{"formula": "Ac1 Li1 Tl2", "sg": "Fm-3m, no. 225", "xc": "HSE06", "computed bandgap [eV]": 0.0}
{"formula": "Ba3 Cd2 O3 Se2", "sg": "R3m, no. 160", "xc": "r2SCAN+rVV10", "computed bandgap [eV]": 2.3}
{"formula": "K3MnS4", "sg": "I-43m", "xc": "r²SCAN", "computed bandgap [eV]": 1.3}
{"formula": "Bi1 I2 Lu1 O2", "sg": "P4mm, no. 99", "xc": "HSE06", "computed bandgap [eV]": 2.7}
{"formula": "Fe1 H2 Mn1 O4", "sg": "P1, no. 1", "xc": "r2SCAN+U+rVV10", "computed bandgap [eV]": 1.5}
{"formula": "Hg1 Na4 P2", "sg": "R-3m, no. 166", "xc": "HSE06", "computed bandgap [eV]": 1.6}
{"formula": "Na3CrP2", "sg": "Ibam", "xc": "r2SCAN+rVV10", "computed bandgap [eV]": 0.0}
{"formula": "Sr2LuNbO6", "sg": "I4/m", "xc": "HSE06", "computed bandgap [eV]": 4.9}
{"formula": "Mg3Cd2S5", "sg": "C2", "xc": "r2SCANh", "computed bandgap [eV]": 3.5}
{"formula": "Cl2 Cr3 F6 K2", "sg": "P21/c, no. 14", "xc": "r2SCAN+U", "computed bandgap [eV]": 2.1}
{"formula": "Na2 O2 Pd1", "sg": "Immm, no. 71", "xc": "HSE06", "computed bandgap [eV]": 3.1}
{"formula": "Ag2 K1 P1 S4", "sg": "I-42m, no. 121", "xc": "HSE06", "computed bandgap [eV]": 2.4, "measured": "optical gap 2.92 eV (at an unstated temperature, from a Tauc plot)"}
{"formula": "Br1 Li3 S1", "sg": "R3c, no. 161", "xc": "HSE06", "computed bandgap [eV]": 5.1}
{"formula": "Ge1 Hg2 O4", "sg": "Fddd, no. 70", "xc": "HSE06", "computed bandgap [eV]": 2.3}
{"formula": "Ba2 Ca3 Li1", "sg": "P63/mmc, no. 194", "xc": "r²SCAN", "computed bandgap [eV]": 0.0}
{"formula": "Na2 Ni3 O8 Ru1", "sg": "P-1, no. 2", "xc": "r2SCAN+U", "computed bandgap [eV]": 0.8}
{"formula": "Ac2 Cr1 Mo1 O6", "sg": "P21/c, no. 14", "xc": "r2SCAN+U", "computed bandgap [eV]": 2.3}
{"formula": "CsGaS2-mC16", "sg": "C2/c, no. 15", "xc": "DD-RSH-CAM with spin-orbit coupling", "computed bandgap [eV]": 5.6}
{"formula": "Cd3 Fe1 Se4", "sg": "P-4m2, no. 115", "xc": "r²SCAN", "computed bandgap [eV]": 0.4}
{"formula": "cesium silver bismuth iodide double perovskite", "xc": "HSE06", "computed bandgap [eV]": 1.4}
{"formula": "Fe2 O8 Si2 Sr1", "sg": "P-3, no. 147", "xc": "r2SCAN+U", "computed bandgap [eV]": 3.5}
{"formula": "ScAl3CO4", "sg": "R3m", "xc": "HSE06", "computed bandgap [eV]": 0.5}
{"formula": "Cs1 S2 Sb1", "sg": "C2/c, no. 15", "xc": "r2SCAN+rVV10", "computed bandgap [eV]": 2.0}
{"formula": "LuOF (lutetium oxyfluoride)", "sg": "Imma, no. 74", "xc": "r²SCAN", "computed bandgap [eV]": 3.5}